Relaxed structures from a DFT study of Er on Nb's site in LiNbO3 (R3c)

They can include metastable forms and reference structures, such as a clean host or a free molecule. Learned potentials proposed many of the starting structures, and made any amorphous part.

A periodic cell (1 Er, 16 Li, 15 Nb and 48 O atoms, charge +1, net moment 1 μB), relaxed in DD-RSH-CAM with forces of up to 0.19 eV/Å left:
80
Lattice="-5.1376 -8.8986 0 -10.2753 0 0 -5.1376 -2.9662 -9.2559" pbc="T T T"
Li -17.962 -7.399 -9.238
Li -12.806 -7.37 -9.24
Nb -17.611 -10.319 -8.759
Nb -15.433 -5.972 -8.565
Nb -12.897 -10.331 -8.533
Nb -10.254 -5.973 -8.542
O -14.774 -4.457 -7.784
O -6.877 -2.868 -7.806
O -11.727 -2.803 -7.752
O -17.294 -8.871 -7.678
O -11.917 -6.19 -7.7
O -6.792 -6.171 -7.676
O -14.487 -10.58 -7.643
O -12.241 -8.864 -7.594
O -9.273 -7.264 -7.645
O -14.414 -7.231 -7.647
O -9.683 -4.454 -7.645
O -8.98 -10.66 -7.277
Li -12.782 -4.49 -7.264
Li -7.869 -4.577 -6.996
Li -15.387 -8.861 -6.885
Li -10.402 -8.712 -6.729
Er -5.467 -3.054 -6.26
Nb -7.719 -7.402 -6.202
Nb -12.869 -7.337 -6.222
Nb -10.279 -2.961 -6.215
O -13.636 -2.208 -6.172
O -13.497 -5.741 -5.382
O -8.657 -3.226 -5.363
O -15.975 -10.321 -5.329
O -11.032 -10.097 -5.26
O -8.739 -8.661 -5.314
O -13.867 -8.617 -5.312
O -16.378 -7.657 -5.312
O -11.278 -7.506 -5.319
O -8.402 -5.938 -5.335
O -11.401 -4.179 -5.338
O -6.255 -4.609 -5.159
Li -10.188 -6 -4.66
Li -12.886 -10.312 -4.58
Li -7.573 -10.155 -4.56
Li -15.386 -6.008 -4.582
Nb -10.347 -8.966 -3.901
Nb -15.399 -8.888 -3.908
Nb -7.604 -4.507 -3.89
Nb -12.772 -4.599 -3.823
O -9.416 -4.683 -3.07
O -4.189 -4.676 -3.065
O -12.304 -2.941 -3.124
O -6.76 -9.148 -3.05
O -14.802 -7.358 -3.011
O -9.677 -7.343 -3.042
O -7.096 -2.952 -3.022
O -9.253 -1.265 -3.016
O -4.152 -1.327 -3.042
O -11.929 -9.097 -2.924
O -11.884 -5.851 -2.923
O -6.769 -5.798 -2.85
Li -12.891 -7.491 -2.379
Li -7.75 -7.514 -2.381
Li -5.141 -3.016 -2.275
Li -10.286 -2.916 -2.347
Nb -10.095 -5.855 -1.719
Nb -7.705 -1.488 -1.565
Nb -2.61 -1.499 -1.619
Nb -5.14 -5.992 -1.548
O -8.332 -8.862 -0.788
O -11.245 -1.783 -0.793
O -11.123 -7.29 -0.74
O -13.753 -6.236 -0.656
O -8.573 -6.136 -0.721
O -10.885 -4.48 -0.734
O -5.712 -4.445 -0.703
O -8.724 -2.804 -0.747
O -3.596 -2.792 -0.709
O -6.087 -1.759 -0.703
O -13.448 -8.881 -0.633
O -6.064 -7.265 -0.621
Li -10.322 -0.156 -0.158
Li -5.054 -0.123 -0.017

A periodic cell (1 Er, 16 Li, 15 Nb and 48 O atoms), relaxed in DD-RSH-CAM:
80
Lattice="-5.1376 -8.8986 0 -10.2753 0 0 -5.1376 -2.9662 -9.2559" pbc="T T T"
Li -12.852 -7.398 -9.218
Nb -12.734 -10.354 -8.57
Nb -17.965 -10.291 -8.615
Nb -15.417 -5.991 -8.566
Nb -10.266 -5.941 -8.504
O -9.295 -10.499 -7.775
O -14.675 -4.484 -7.817
O -11.778 -2.716 -7.802
O -17.331 -8.815 -7.688
O -11.923 -6.184 -7.653
O -6.758 -6.161 -7.654
O -6.797 -2.826 -7.683
O -14.476 -10.521 -7.641
O -12.213 -8.884 -7.62
O -14.395 -7.243 -7.642
O -9.279 -7.239 -7.639
O -9.75 -4.438 -7.549
Li -12.753 -4.43 -7.328
Li -10.283 -8.91 -6.888
Li -15.418 -8.768 -6.939
Li -7.704 -4.513 -6.883
Nb -10.206 -2.735 -6.41
Er -5.069 -3.013 -6.292
Nb -12.85 -7.352 -6.164
Nb -7.717 -7.434 -6.211
O -11.871 -3.907 -5.533
O -16.036 -10.278 -5.362
O -13.128 -3.212 -5.42
O -10.94 -10.162 -5.274
O -13.85 -8.69 -5.316
O -8.681 -8.744 -5.338
O -16.364 -7.636 -5.319
O -11.241 -7.55 -5.296
O -8.387 -5.96 -5.333
O -13.541 -5.89 -5.269
O -6.313 -4.43 -5.26
O -8.806 -3.221 -5.336
Li -17.862 -10.279 -4.554
Li -12.819 -10.346 -4.619
Li -5.223 -5.974 -4.639
Li -10.103 -6.16 -4.459
Nb -10.31 -9.005 -3.923
Nb -15.393 -8.883 -3.9
Nb -7.654 -4.47 -3.933
Nb -12.883 -4.51 -3.76
O -11.84 -5.808 -3.056
O -9.397 -4.748 -3.09
O -6.758 -9.17 -3.026
O -11.892 -9.137 -2.961
O -14.819 -7.362 -3.015
O -9.642 -7.406 -3.03
O -4.296 -4.613 -3.024
O -7.116 -2.934 -3.04
O -4.108 -1.367 -3.036
O -9.272 -1.291 -3.033
O -6.748 -5.775 -2.939
O -12.218 -3.021 -2.915
Li -7.748 -7.464 -2.407
Li -12.798 -7.464 -2.299
Li -10.255 -3.029 -2.336
Li -5.179 -2.937 -2.247
Nb -10.188 -5.947 -1.645
Nb -5.169 -5.92 -1.591
Nb -7.728 -1.503 -1.597
Nb -2.579 -1.474 -1.559
O -11.293 -7.205 -0.797
O -13.773 -6.108 -0.785
O -8.717 -2.829 -0.765
O -13.461 -8.872 -0.745
O -8.362 -8.866 -0.716
O -6.122 -7.26 -0.677
O -8.615 -6.167 -0.701
O -10.86 -4.43 -0.739
O -5.768 -4.438 -0.677
O -3.609 -2.764 -0.661
O -11.241 -1.715 -0.706
O -6.108 -1.746 -0.691
Li -10.38 -8.87 -0.19
Li -12.809 -4.415 -0.002
Li -10.194 -0.07 -0.043

A periodic cell (1 Er, 16 Li, 15 Nb and 48 O atoms, charge -1, net moment 1 μB), relaxed in DD-RSH-CAM with forces of up to 0.14 eV/Å left:
80
Lattice="-5.1376 -8.8986 0 -10.2753 0 0 -5.1376 -2.9662 -9.2559" pbc="T T T"
Nb -12.889 -10.392 -8.571
Nb -17.941 -10.348 -8.571
Nb -15.401 -5.99 -8.553
Nb -10.275 -5.913 -8.556
O -9.32 -10.462 -7.786
O -14.638 -4.519 -7.793
O -6.815 -2.85 -7.8
O -14.503 -10.607 -7.677
O -12.211 -8.901 -7.661
O -17.334 -8.844 -7.671
O -14.393 -7.286 -7.673
O -9.231 -7.209 -7.694
O -11.874 -6.202 -7.656
O -9.661 -4.411 -7.672
O -11.838 -2.773 -7.67
O -6.737 -6.162 -7.64
Li -10.249 -8.799 -7.077
Li -15.434 -8.925 -6.957
Li -12.755 -4.471 -6.927
Li -7.719 -4.48 -6.93
Er -5.089 -3.04 -6.357
Nb -12.855 -7.446 -6.238
Nb -7.747 -7.427 -6.215
Nb -10.28 -2.976 -6.224
O -8.758 -8.759 -5.389
O -13.885 -8.722 -5.353
O -11.22 -7.74 -5.365
O -13.435 -5.949 -5.351
O -11.209 -4.31 -5.361
O -16.036 -10.357 -5.337
O -16.389 -7.663 -5.326
O -8.404 -5.966 -5.334
O -6.285 -4.472 -5.274
O -13.535 -3.231 -5.263
O -8.667 -3.19 -5.342
O -11.187 -10.254 -5.191
Li -12.835 -1.496 -4.655
Li -5.179 -5.964 -4.608
Li -10.255 -5.838 -4.563
Li -7.894 -1.484 -4.568
Nb -15.436 -8.883 -3.927
Nb -12.861 -4.382 -3.93
Nb -7.612 -4.442 -3.937
Nb -10.28 -8.837 -3.847
O -11.776 -5.757 -3.068
O -7.064 -2.891 -3.055
O -9.247 -1.273 -3.056
O -4.163 -1.319 -3.087
O -6.769 -9.148 -3.04
O -14.82 -7.377 -3.046
O -9.595 -7.361 -3.02
O -6.719 -5.75 -2.955
O -9.334 -4.692 -3.044
O -4.193 -4.687 -3.04
O -12.19 -2.945 -2.952
O -11.87 -9.049 -2.929
Li -10.224 -2.988 -2.364
Li -7.705 -7.377 -2.267
Li -12.807 -7.34 -2.313
Li -5.131 -2.962 -2.29
Nb -10.278 -5.872 -1.667
Nb -5.136 -5.931 -1.601
Nb -7.718 -1.474 -1.592
Nb -2.55 -1.48 -1.599
O -8.36 -8.847 -0.787
O -11.291 -7.19 -0.753
O -13.764 -6.138 -0.769
O -8.716 -2.812 -0.79
O -13.474 -8.872 -0.721
O -6.138 -7.227 -0.736
O -8.662 -6.157 -0.735
O -10.901 -4.384 -0.733
O -5.741 -4.408 -0.717
O -3.596 -2.763 -0.734
O -11.239 -1.691 -0.702
O -6.096 -1.72 -0.699
Li -15.417 -8.862 -0.085
Li -10.299 -8.864 -0.018
Li -7.691 -4.491 -0.047
Li -2.575 -4.436 -0.005

A periodic cell (1 Er, 16 Li, 15 Nb and 48 O atoms, charge -2), relaxed in DD-RSH-CAM:
80
Lattice="-5.1376 -8.8986 0 -10.2753 0 0 -5.1376 -2.9662 -9.2559" pbc="T T T"
Nb -17.946 -10.352 -8.564
Nb -12.884 -10.363 -8.563
Nb -15.404 -5.976 -8.563
Nb -10.273 -5.93 -8.529
O -9.311 -10.486 -7.781
O -14.697 -4.496 -7.775
O -6.817 -2.82 -7.779
O -14.5 -10.592 -7.674
O -12.238 -8.857 -7.664
O -17.332 -8.846 -7.671
O -14.409 -7.265 -7.67
O -9.277 -7.232 -7.657
O -11.901 -6.154 -7.66
O -6.763 -6.175 -7.669
O -9.649 -4.418 -7.656
O -11.826 -2.769 -7.663
Li -15.411 -8.902 -6.959
Li -10.307 -8.902 -6.933
Li -7.685 -4.481 -6.938
Li -12.825 -4.423 -6.931
Er -5.137 -2.963 -6.269
Nb -12.84 -7.393 -6.211
Nb -7.728 -7.419 -6.211
Nb -10.263 -2.979 -6.211
O -8.695 -8.74 -5.351
O -13.499 -5.898 -5.352
O -16.018 -10.348 -5.333
O -11.007 -10.107 -5.275
O -13.86 -8.697 -5.333
O -16.371 -7.65 -5.324
O -11.24 -7.547 -5.33
O -8.399 -5.957 -5.34
O -6.297 -4.477 -5.277
O -11.195 -4.296 -5.339
O -13.527 -3.208 -5.269
O -8.64 -3.157 -5.342
Li -12.85 -10.341 -4.638
Li -5.167 -5.953 -4.634
Li -10.273 -5.932 -4.581
Li -12.809 -1.491 -4.636
Nb -10.322 -8.965 -3.927
Nb -15.412 -8.896 -3.915
Nb -7.625 -4.451 -3.929
Nb -12.877 -4.373 -3.927
O -9.666 -7.37 -3.062
O -11.823 -5.742 -3.06
O -9.336 -4.696 -3.065
O -11.911 -9.097 -2.953
O -6.76 -9.137 -3.035
O -14.803 -7.38 -3.031
O -6.721 -5.764 -2.951
O -4.212 -4.66 -3.03
O -7.062 -2.924 -3.023
O -9.265 -1.288 -3.031
O -4.14 -1.322 -3.026
O -12.194 -2.941 -2.948
Li -12.812 -7.367 -2.33
Li -7.764 -7.41 -2.332
Li -10.246 -3.021 -2.33
Li -5.135 -2.968 -2.284
Nb -10.277 -5.931 -1.709
Nb -5.141 -5.934 -1.591
Nb -7.711 -1.478 -1.59
Nb -2.566 -1.479 -1.59
O -8.36 -8.852 -0.766
O -11.298 -7.214 -0.759
O -8.66 -6.178 -0.754
O -13.765 -6.133 -0.762
O -10.873 -4.41 -0.758
O -8.711 -2.814 -0.768
O -13.471 -8.881 -0.71
O -6.129 -7.224 -0.714
O -5.746 -4.411 -0.703
O -3.586 -2.77 -0.704
O -11.237 -1.693 -0.704
O -6.091 -1.716 -0.695
Li -10.296 -8.866 -0.028
Li -5.138 -8.895 -0.005
Li -7.719 -4.48 -0.031
Li -12.807 -4.443 -0.03

A periodic cell (1 Er, 16 Li, 15 Nb and 48 O atoms, charge -1, net moment 1 μB), relaxed in DD-RSH-CAM with forces of up to 0.13 eV/Å left:
80
Lattice="-5.1376 -8.8986 0 -10.2753 0 0 -5.1376 -2.9662 -9.2559" pbc="T T T"
Nb -12.884 -10.384 -8.563
Nb -17.938 -10.347 -8.572
Nb -15.403 -5.983 -8.551
Nb -10.273 -5.909 -8.545
O -9.317 -10.475 -7.787
O -14.654 -4.509 -7.782
O -6.809 -2.842 -7.792
O -14.496 -10.599 -7.668
O -17.337 -8.847 -7.663
O -14.391 -7.276 -7.665
O -9.242 -7.214 -7.686
O -9.653 -4.41 -7.661
O -11.83 -2.769 -7.668
O -12.205 -8.896 -7.647
O -11.876 -6.189 -7.647
O -6.74 -6.166 -7.639
Li -10.232 -8.814 -7.129
Li -15.425 -8.917 -6.956
Li -12.775 -4.454 -6.93
Li -7.703 -4.475 -6.932
Er -5.093 -3.028 -6.342
Nb -12.854 -7.435 -6.226
Nb -7.745 -7.426 -6.211
Nb -10.278 -2.974 -6.215
O -8.758 -8.758 -5.38
O -11.208 -4.306 -5.353
O -16.032 -10.354 -5.329
O -13.883 -8.714 -5.345
O -16.392 -7.66 -5.317
O -11.224 -7.699 -5.334
O -8.405 -5.966 -5.328
O -13.454 -5.941 -5.345
O -6.288 -4.463 -5.276
O -13.536 -3.228 -5.265
O -8.661 -3.177 -5.339
O -11.184 -10.225 -5.212
Li -12.835 -1.495 -4.652
Li -5.164 -5.955 -4.623
Li -10.282 -5.886 -4.593
Li -7.882 -1.482 -4.588
Nb -15.434 -8.883 -3.916
Nb -12.861 -4.377 -3.924
Nb -7.619 -4.44 -3.936
Nb -10.275 -8.831 -3.846
O -11.783 -5.749 -3.068
O -7.06 -2.892 -3.053
O -4.166 -1.32 -3.082
O -6.774 -9.138 -3.033
O -14.813 -7.376 -3.038
O -9.593 -7.355 -3.014
O -6.718 -5.745 -2.953
O -9.33 -4.687 -3.041
O -4.197 -4.675 -3.035
O -9.254 -1.272 -3.044
O -11.867 -9.053 -2.924
O -12.19 -2.942 -2.948
Li -10.231 -2.983 -2.356
Li -7.7 -7.382 -2.275
Li -12.81 -7.344 -2.323
Li -5.13 -2.962 -2.297
Nb -10.274 -5.864 -1.664
Nb -5.136 -5.923 -1.595
Nb -7.714 -1.473 -1.591
Nb -2.552 -1.48 -1.592
O -8.363 -8.845 -0.78
O -11.287 -7.187 -0.752
O -13.764 -6.13 -0.761
O -8.713 -2.808 -0.776
O -13.466 -8.87 -0.719
O -6.139 -7.219 -0.73
O -8.665 -6.15 -0.725
O -10.899 -4.379 -0.73
O -5.743 -4.406 -0.708
O -3.593 -2.76 -0.724
O -11.24 -1.686 -0.694
O -6.094 -1.716 -0.691
Li -15.411 -8.868 -0.055
Li -10.296 -8.855 -0.029
Li -7.694 -4.475 -0.038
Li -2.568 -4.43 -0.014

A periodic cell (16 Li, 16 Nb and 48 O atoms), relaxed in DD-RSH-CAM with forces of up to 0.15 eV/Å left:
80
Lattice="-5.1376 -8.8986 0 -10.2753 0 0 -5.1376 -2.9662 -9.2559" pbc="T T T"
Li -15.419 -11.857 -9.253
Li -7.702 -7.415 -9.243
Li -5.139 -2.964 -9.247
Nb -17.976 -10.371 -8.563
Nb -12.843 -10.37 -8.56
Nb -15.406 -5.918 -8.56
Nb -10.272 -5.919 -8.56
O -14.462 -10.606 -7.685
O -9.321 -10.614 -7.684
O -17.372 -8.855 -7.682
O -12.235 -8.845 -7.69
O -14.394 -7.202 -7.683
O -9.258 -7.207 -7.681
O -11.889 -6.155 -7.684
O -6.754 -6.168 -7.691
O -14.802 -4.398 -7.688
O -9.66 -4.401 -7.685
O -11.825 -2.763 -7.683
O -6.686 -2.752 -7.68
Li -10.285 -8.879 -6.976
Li -15.416 -8.881 -6.944
Li -7.72 -4.454 -6.938
Li -12.845 -4.441 -6.945
Nb -12.843 -7.403 -6.247
Nb -7.703 -7.407 -6.242
Nb -10.278 -2.955 -6.246
Nb -5.134 -2.959 -6.244
O -16.015 -10.332 -5.366
O -10.877 -10.336 -5.367
O -13.855 -8.692 -5.373
O -8.713 -8.694 -5.365
O -16.354 -7.645 -5.369
O -11.22 -7.644 -5.372
O -13.443 -5.88 -5.372
O -8.298 -5.877 -5.377
O -11.294 -4.24 -5.375
O -6.146 -4.245 -5.37
O -13.791 -3.197 -5.368
O -8.657 -3.2 -5.364
Li -12.827 -10.375 -4.652
Li -17.972 -10.38 -4.63
Li -10.294 -5.931 -4.622
Li -5.136 -5.918 -4.629
Nb -15.409 -8.888 -3.93
Nb -10.269 -8.893 -3.932
Nb -12.842 -4.435 -3.93
Nb -7.703 -4.441 -3.93
O -11.89 -9.128 -3.059
O -6.753 -9.121 -3.054
O -14.799 -7.365 -3.056
O -9.664 -7.368 -3.06
O -11.822 -5.719 -3.061
O -6.691 -5.732 -3.053
O -9.324 -4.681 -3.052
O -4.19 -4.676 -3.057
O -12.234 -2.915 -3.057
O -7.093 -2.922 -3.057
O -4.119 -1.277 -3.058
O -9.257 -1.271 -3.049
Li -12.856 -7.43 -2.315
Li -7.7 -7.401 -2.324
Li -10.284 -2.963 -2.295
Li -5.146 -2.974 -2.32
Nb -10.27 -5.923 -1.618
Nb -5.134 -5.927 -1.614
Nb -7.703 -1.474 -1.619
Nb -2.572 -1.472 -1.618
O -13.443 -8.849 -0.747
O -8.308 -8.847 -0.745
O -11.289 -7.205 -0.742
O -6.148 -7.214 -0.739
O -13.787 -6.163 -0.739
O -8.65 -6.157 -0.739
O -10.869 -4.399 -0.745
O -5.738 -4.406 -0.738
O -8.715 -2.761 -0.744
O -3.583 -2.757 -0.741
O -11.225 -1.711 -0.74
O -6.084 -1.711 -0.741
Li -7.712 -4.44 -0.002

A periodic cell (1 Er, 16 Li, 15 Nb and 48 O atoms, charge +4), relaxed in HSE06 with forces of up to 0.12 eV/Å left:
80
Lattice="-5.1376 -8.8986 0 -10.2753 0 0 -5.1376 -2.9662 -9.2559" pbc="T T T"
Li -12.773 -7.469 -9.216
Nb -17.667 -10.272 -8.718
Nb -15.273 -6.001 -8.606
Nb -12.96 -10.396 -8.507
Nb -10.284 -5.887 -8.549
Li -10.459 -8.635 -8.16
O -14.556 -4.502 -7.788
O -17.282 -8.784 -7.689
O -9.185 -7.206 -7.708
O -9.726 -4.359 -7.661
O -6.849 -2.808 -7.655
O -14.577 -10.597 -7.619
O -12.261 -8.885 -7.62
O -14.42 -7.268 -7.596
O -11.849 -6.254 -7.596
O -6.722 -5.947 -7.589
O -11.963 -2.756 -7.576
O -9.339 -10.184 -7.382
Li -12.699 -4.593 -7.052
Li -7.911 -4.301 -6.983
Li -15.408 -8.907 -6.867
Nb -7.558 -7.154 -6.45
Er -5.196 -3.289 -6.386
O -9.674 -9.661 -6.213
Nb -12.83 -7.488 -6.158
Nb -10.369 -2.963 -6.2
O -8.774 -8.989 -5.526
O -16.056 -10.353 -5.269
O -13.877 -8.761 -5.293
O -16.415 -7.68 -5.338
O -8.448 -6.04 -5.296
O -13.439 -5.94 -5.309
O -11.37 -4.293 -5.323
O -8.717 -3.268 -5.342
O -11.202 -7.81 -5.211
O -6.253 -4.581 -5.181
O -13.604 -3.075 -5.165
Li -10.272 -5.883 -4.73
Li -15.356 -6.019 -4.578
Li -8.136 -1.62 -4.486
Li -12.703 -1.582 -4.409
Nb -15.494 -8.876 -3.908
Nb -7.635 -4.464 -3.925
Nb -12.796 -4.532 -3.808
Nb -10.351 -8.736 -3.673
O -4.239 -1.35 -3.209
O -7.122 -2.868 -3.109
O -6.845 -9.144 -3.021
O -14.841 -7.358 -3.032
O -9.424 -4.671 -3.017
O -4.209 -4.684 -3.017
O -9.315 -1.255 -2.964
O -11.961 -9.05 -2.873
O -9.528 -7.361 -2.899
O -11.832 -5.864 -2.941
O -12.207 -2.986 -2.93
O -6.793 -5.762 -2.849
Li -12.955 -7.391 -2.362
Li -10.291 -2.899 -2.397
Li -5.13 -2.938 -2.348
Li -7.692 -7.444 -2.211
Nb -5.201 -5.966 -1.626
Nb -10.167 -5.749 -1.643
Nb -7.76 -1.457 -1.553
Nb -2.56 -1.493 -1.565
O -8.736 -2.888 -0.761
O -3.647 -2.773 -0.753
O -8.367 -8.85 -0.728
O -11.172 -7.286 -0.681
O -8.645 -6.104 -0.665
O -6.128 -1.753 -0.69
O -11.238 -1.697 -0.695
O -13.501 -8.884 -0.604
O -6.116 -7.239 -0.619
O -13.806 -6.235 -0.648
O -5.733 -4.502 -0.582
O -10.981 -4.41 -0.649
Li -15.471 -8.932 -0.336
Li -2.694 -4.445 -0.192
Li -5.071 -0.075 -0.002

A periodic cell (1 Er, 16 Li, 15 Nb and 48 O atoms, charge -1, net moment 1 μB), relaxed in HSE06 with forces of up to 0.24 eV/Å left:
80
Lattice="-5.1376 -8.8986 0 -10.2753 0 0 -5.1376 -2.9662 -9.2559" pbc="T T T"
Nb -17.965 -10.341 -8.567
Nb -15.407 -5.98 -8.568
Nb -12.88 -10.366 -8.547
Nb -10.253 -5.941 -8.544
O -9.344 -10.474 -7.787
O -14.673 -4.482 -7.779
O -6.841 -2.867 -7.772
O -14.524 -10.581 -7.669
O -17.325 -8.842 -7.667
O -14.413 -7.273 -7.662
O -9.28 -7.255 -7.661
O -11.912 -6.171 -7.686
O -6.777 -6.157 -7.677
O -11.874 -2.795 -7.654
O -12.222 -8.869 -7.642
O -9.669 -4.415 -7.644
Li -12.796 -4.519 -7.106
Li -15.421 -8.879 -6.951
Li -10.299 -8.893 -6.929
Li -7.733 -4.502 -6.928
Er -5.202 -2.973 -6.321
Nb -12.841 -7.379 -6.21
Nb -7.714 -7.407 -6.218
Nb -10.281 -2.937 -6.232
O -8.421 -5.934 -5.354
O -13.504 -5.837 -5.373
O -16.036 -10.311 -5.345
O -11.009 -10.123 -5.288
O -13.845 -8.698 -5.325
O -8.69 -8.73 -5.343
O -16.355 -7.623 -5.326
O -11.228 -7.529 -5.328
O -6.299 -4.476 -5.284
O -11.331 -4.247 -5.347
O -8.684 -3.16 -5.34
O -13.497 -3.025 -5.247
Li -12.852 -10.354 -4.621
Li -7.622 -10.247 -4.585
Li -10.247 -5.94 -4.592
Li -5.153 -5.937 -4.649
Nb -10.316 -8.972 -3.938
Nb -15.386 -8.883 -3.913
Nb -7.637 -4.466 -3.931
Nb -12.795 -4.475 -3.843
O -9.372 -4.703 -3.077
O -4.221 -4.612 -3.085
O -4.118 -1.358 -3.057
O -11.909 -9.094 -2.962
O -6.761 -9.13 -3.041
O -14.774 -7.355 -3.032
O -9.646 -7.375 -3.045
O -11.858 -5.827 -3.023
O -6.733 -5.789 -2.955
O -7.067 -2.924 -3.033
O -9.269 -1.303 -3.035
O -12.161 -2.985 -2.928
Li -12.821 -7.434 -2.274
Li -7.741 -7.445 -2.348
Li -10.227 -3.027 -2.321
Li -5.141 -2.968 -2.293
Nb -10.224 -5.963 -1.663
Nb -5.146 -5.942 -1.593
Nb -7.702 -1.488 -1.595
Nb -2.56 -1.482 -1.589
O -8.368 -8.848 -0.766
O -13.748 -6.114 -0.774
O -10.875 -4.425 -0.753
O -8.694 -2.832 -0.762
O -13.478 -8.866 -0.728
O -11.264 -7.238 -0.734
O -6.111 -7.242 -0.697
O -8.608 -6.154 -0.732
O -5.757 -4.404 -0.723
O -3.57 -2.789 -0.698
O -11.211 -1.688 -0.718
O -6.071 -1.706 -0.706
Li -10.302 -8.894 -0.032
Li -12.797 -4.452 -0.025
Li -7.695 -4.461 -0.009
Li -10.253 -0.016 -0.036

A periodic cell (1 Er, 16 Li, 15 Nb and 48 O atoms, charge +4), relaxed in DD-RSH-CAM with forces of up to 0.32 eV/Å left:
80
Lattice="-5.1376 -8.8986 0 -10.2753 0 0 -5.1376 -2.9662 -9.2559" pbc="T T T"
Li -12.757 -7.479 -9.223
Li -10.206 -3.045 -9.247
Nb -17.665 -10.266 -8.718
Nb -15.267 -6.01 -8.608
Nb -10.281 -5.889 -8.555
Nb -12.962 -10.397 -8.516
Li -10.47 -8.621 -8.154
O -14.566 -4.512 -7.795
O -17.289 -8.787 -7.698
O -9.168 -7.187 -7.722
O -9.742 -4.364 -7.665
O -6.85 -2.809 -7.679
O -14.56 -10.613 -7.622
O -12.272 -8.896 -7.623
O -14.404 -7.259 -7.6
O -11.829 -6.278 -7.598
O -6.701 -5.968 -7.583
O -11.947 -2.739 -7.577
O -9.334 -10.181 -7.358
Li -12.674 -4.606 -7.05
Li -7.926 -4.303 -6.994
Li -15.405 -8.911 -6.868
Nb -7.553 -7.158 -6.455
Er -5.21 -3.295 -6.404
O -9.672 -9.629 -6.222
Nb -12.829 -7.494 -6.162
Nb -10.366 -2.966 -6.2
O -8.777 -8.983 -5.54
O -16.033 -10.364 -5.263
O -13.889 -8.741 -5.294
O -16.425 -7.698 -5.343
O -8.43 -6.048 -5.303
O -13.406 -5.942 -5.313
O -11.374 -4.276 -5.325
O -8.729 -3.28 -5.344
O -11.22 -7.836 -5.201
O -6.261 -4.566 -5.168
O -13.644 -3.064 -5.138
Li -10.252 -5.873 -4.738
Li -15.357 -6.022 -4.581
Li -8.171 -1.63 -4.484
Li -12.706 -1.587 -4.404
Nb -15.498 -8.878 -3.912
Nb -7.634 -4.461 -3.918
Nb -12.792 -4.532 -3.804
Nb -10.371 -8.729 -3.659
O -4.246 -1.314 -3.194
O -7.147 -2.872 -3.107
O -6.838 -9.164 -3.03
O -14.867 -7.358 -3.034
O -9.413 -4.684 -3.01
O -4.186 -4.703 -3.014
O -9.312 -1.236 -2.967
O -9.546 -7.352 -2.897
O -11.829 -5.846 -2.934
O -12.221 -2.984 -2.931
O -11.959 -9.043 -2.843
O -6.781 -5.737 -2.838
Li -12.966 -7.383 -2.373
Li -10.291 -2.894 -2.409
Li -5.12 -2.93 -2.34
Li -7.699 -7.442 -2.231
Nb -5.197 -5.975 -1.62
Nb -10.164 -5.751 -1.643
Nb -2.554 -1.49 -1.564
Nb -7.763 -1.454 -1.546
O -8.748 -2.869 -0.761
O -3.653 -2.753 -0.755
O -8.353 -8.846 -0.736
O -11.175 -7.27 -0.67
O -13.809 -6.254 -0.651
O -8.648 -6.113 -0.664
O -10.957 -4.411 -0.651
O -6.145 -1.774 -0.687
O -11.25 -1.706 -0.695
O -13.491 -8.893 -0.597
O -6.117 -7.23 -0.623
O -5.705 -4.513 -0.574
Li -15.483 -8.942 -0.33
Li -2.698 -4.441 -0.196

A periodic cell (1 Er, 16 Li, 15 Nb and 48 O atoms, charge +4, atomic moments summing to 1.7 μB), relaxed in r2SCAN with forces of up to 0.21 eV/Å left:
80
Lattice="-5.1376 -8.8986 0 -10.2753 0 0 -5.1376 -2.9662 -9.2559" pbc="T T T"
Li -12.8 -7.454 -9.194
Nb -17.679 -10.3 -8.711
Nb -15.302 -5.959 -8.578
Nb -12.946 -10.41 -8.511
Nb -10.297 -5.881 -8.549
Li -10.432 -8.685 -8.187
O -17.268 -8.79 -7.662
O -9.226 -7.259 -7.696
O -14.592 -4.429 -7.731
O -9.659 -4.343 -7.659
O -14.616 -10.575 -7.639
O -12.234 -8.861 -7.627
O -14.455 -7.293 -7.582
O -11.919 -6.2 -7.611
O -6.797 -5.928 -7.631
O -11.976 -2.832 -7.567
O -6.798 -2.819 -7.614
O -9.333 -10.24 -7.438
Li -12.757 -4.564 -6.98
Li -15.415 -8.91 -6.856
Li -7.85 -4.311 -6.949
Nb -7.589 -7.169 -6.434
Er -5.184 -3.228 -6.292
O -9.697 -9.671 -6.242
Nb -12.835 -7.477 -6.178
Nb -10.348 -2.965 -6.196
O -8.745 -9.004 -5.511
O -16.103 -10.33 -5.284
O -13.855 -8.808 -5.294
O -16.376 -7.642 -5.335
O -8.51 -6.017 -5.272
O -13.502 -5.905 -5.32
O -11.339 -4.355 -5.327
O -8.662 -3.214 -5.336
O -11.157 -7.756 -5.236
O -6.263 -4.619 -5.248
O -13.542 -3.068 -5.233
Li -10.318 -5.92 -4.669
Li -15.365 -6.021 -4.599
Li -8.052 -1.58 -4.463
Li -12.72 -1.559 -4.434
Nb -15.487 -8.875 -3.907
Nb -7.655 -4.473 -3.933
Nb -12.813 -4.525 -3.831
Nb -10.324 -8.744 -3.712
O -4.218 -1.423 -3.251
O -7.06 -2.868 -3.099
O -6.884 -9.102 -3.032
O -14.77 -7.339 -3.041
O -11.84 -5.905 -2.962
O -9.451 -4.63 -3.029
O -4.272 -4.63 -3.043
O -12.161 -2.961 -2.952
O -9.318 -1.306 -2.96
O -11.984 -9.051 -2.933
O -9.485 -7.356 -2.914
O -6.81 -5.829 -2.884
Li -10.286 -2.908 -2.367
Li -12.934 -7.404 -2.341
Li -5.149 -2.943 -2.338
Li -7.684 -7.457 -2.185
Nb -5.209 -5.959 -1.647
Nb -10.184 -5.753 -1.63
Nb -7.758 -1.467 -1.563
Nb -2.558 -1.508 -1.583
O -3.634 -2.831 -0.761
O -8.397 -8.846 -0.729
O -11.158 -7.339 -0.714
O -8.608 -6.088 -0.665
O -8.715 -2.923 -0.737
O -11.192 -1.681 -0.705
O -6.07 -1.694 -0.707
O -13.538 -8.861 -0.61
O -6.114 -7.275 -0.612
O -13.791 -6.191 -0.639
O -5.792 -4.482 -0.595
O -11.031 -4.398 -0.634
Li -15.464 -8.932 -0.217
Li -2.686 -4.447 -0.147
Li -5.067 -0.078 0
